Simulation summary

At the BLYP level, a (001) film of CoNi2Al2 (about 7 Å thick (on the ordered crystal's own axes)) shows a density of electronic states g(E) within roughly 0.2 eV on either side of the Fermi level of 0.685 states/eV per atom. According to DFT-PBEsol, neutral interstitial O in Ta8Nb in I4/mmm (27-atom cell, Nb-rich) has an E_f of -3.8 eV. At the DFT-PBEsol level, substitutional As on the S site (site 1 of 2) in ordered PbS0.6Se0.4 in Fmmm (1 in 9) shows a calculated highest occupied to lowest unoccupied eigenvalue gap of 0.000 eV. According to PBEsol+DMFT, MnAlGe in Pnma has a largest lasting magnetic moment of any d shell in the paramagnetic regime of 0.143 Bohr magnetons and a largest instantaneous d-shell magnetic moment of 1.812 Bohr magnetons. According to DFT-r2SCAN, substitutional Br on the As site in cubic gallium arsenide (1 in 27) has a lattice constant a of 5.709 Å, a ⟨d⟩ from the doped site to its 4 NNs of 2.778 Å and an atomic volume change ΔΩ/Ω0 of 2.253 %. At the DFT-PBEsol level, substitutional Cd on the In site (site 3 of 4) in In2AlP3 in P3m1 (1 in 16) (remark: doubtful: the moment doesn't fit the electron count, so bands are partly filled on this k-mesh) shows a calculated largest Eg near the Fermi energy of 0.996 eV and a calculated highest occupied to lowest unoccupied eigenvalue gap of 0.000 eV. According to DFT-HSE06, a neutral S-on-Pt antisite defect (next to 1 S and 5 Se) in a sheet of ordered PtS0.5Se1.5 (24-atom cell) (remark: doubtful) has a VBM depth below vacuum of 5.7 eV. According to HSEsol, CmCdO2 in P4/mmm has a V/N of 15 Å³ per atom. According to DFT-HSE06, a stannite-type Cu2HgGeTe4(100) slab (15.3 Å film) has a conduction band minimum below the vacuum level of 4.6 eV. Experiment gives undoped Cs2TeBr6 (Fm-3m) an optical gap of 2.68 eV (powder, UV-visible absorption). At the DFT-PBEsol level, substitutional Se on the Br site in vacancy-ordered double perovskite cesium tellurium bromide (1 in 24) shows a calculated largest Eg near the Fermi energy of 1.596 eV and a calculated highest occupied to lowest unoccupied eigenvalue gap of 0.000 eV. According to DFT (LDA), substitutional Sn on the Bi site in LiBaBi in P63/mmc (1 in 8) (remark: doubtful: it includes the strain energy of another functional's geometry) has a substitutional energy of 1.3 eV. According to HSE06+D3(BJ), ordered Hf0.5Zr0.5S1.5Te0.5 in P-3m1 has a density of electronic states g(E) within roughly 0.4 eV on either side of the Fermi level of 0.190 states/eV per atom. At the LDA+U level, fergusonite gadolinium niobate shows a maximum local spin moment of 6.859 Bohr magnetons. According to r2SCAN+D3(BJ)+SOC, a neutral missing Ge atom in YIr6Ge3Si in P-6m2 (33-atom cell, from the pure elements) (remark: doubtful: it includes the strain energy of another functional's geometry) has an E_f of 3.4 eV. At the PBEsol+SOC level, a nickel pyrophosphate(110) slab in C2/m (5.0 Å film) (remark: not the ground state; doubtful: it includes the strain energy of another functional's geometry) shows a γ_surf of 0.6 J m⁻². At the DFT-HSE06 level, MgHgZnTe3 in Cm shows a calculated Eg^dir of 1.614 eV. At the rSCAN level, substitutional Pt on the Rh site in L12 NbRh3 (16.7% Pt) (remark: doubtful: the average over energy may be far from the value at the Fermi level itself, and can even change the other way) shows a density of electronic states g(E) within roughly 0.4 eV on either side of the Fermi level of 0.591 states/eV per atom. According to HISS, a ScIrO4(001) slab in P21/c (7.0 Å film) has a calculated Eg^dir of 1.028 eV. According to DFT-r2SCAN, substitutional N on the O site in double perovskite barium ytterbium niobate (1 in 18) (remark: 4f levels left out; 4f moments left out) has a net μ_spin per cell of 1.001 Bohr magnetons and a maximum local spin moment of 0.560 Bohr magnetons. According to PET-MAD-S 1.6+D3(BJ) (machine-learned potential), a two-dimensional (2D) nanosheet of HfSn4SSe9 in Cm (1 layer) has a formation energy from the elements of -0.6 eV/atom. Measurements on HgSe (F-43m) find a band gap of 0.0 eV (zero-gap material). At the r2SCAN+D3(BJ) level, mercury selenide in Pnma shows a calculated Eg^dir of 0.418 eV. At the DFT-HSE06 level, SrAg2Al2 in P4/nmm shows a V/N of 22 Å³ per atom. At the rVV10 level, a neutral missing Se atom (site 1 of 4) in Nb4GeSe8 in P-1 (26-atom cell, from the pure elements) shows an E_f of 3.0 eV. At the DFT-HSE06 level, a Ti2GeN(11-20) slab in R-3m (6.0 Å film) (remark: doubtful: it includes the strain energy of another functional's geometry) shows a γ_surf of 1.9 J m⁻². At the DFT-PBEsol level, Y6Sn3N2 in I4/mmm shows a density of electronic states g(E) within roughly 0.4 eV on either side of the Fermi level of 0.215 states/eV per atom. In the lab, bulk YTaN2O (alloy, Pnma) shows a band gap of 2.1 eV (diffuse reflectance). According to r2SCAN+D3(BJ), an YTaN2O(010) slab in Pmc21 (6.1 Å film) has a calculated Eg^dir of 2.383 eV. According to DFT-r2SCAN, substitutional Sn on the Ti site (site 4 of 4) in HfTi4NbN6 in Pm (1 in 8) has a substitutional energy of 6.8 eV. At the HSEsol level, a sheet of HfVSnS6 in Cm (1 layer) shows a calculated band gap Eg of 1.1 eV. According to SOGGA11, substitutional Sc on the Al site in B2 cobalt aluminide (1 in 16) has a density of electronic states g(E) within roughly 0.4 eV on either side of the Fermi level of 0.559 states/eV per atom. At the DFT-HSE06 level, substitutional N on the O site (site 4 of 8) in Ca3LaTi4O12 in Pm (1 in 24) shows a substitutional energy of 2.8 eV. At the r2SCAN+D3(BJ) level, an ordered Ga0.6Al0.4P(100) slab in C2 (17.2 Å film) (remark: doubtful: it includes the strain energy of another functional's geometry) shows a γ_surf of 1.6 J m⁻². At the BEEF-vdW level, a neutral La-on-Sr antisite defect in Sr3LaFe4O12 in Im-3m (40-atom cell, from the pure elements) (remark: doubtful: it includes the strain energy of another functional's geometry) shows an E_f of -2.2 eV.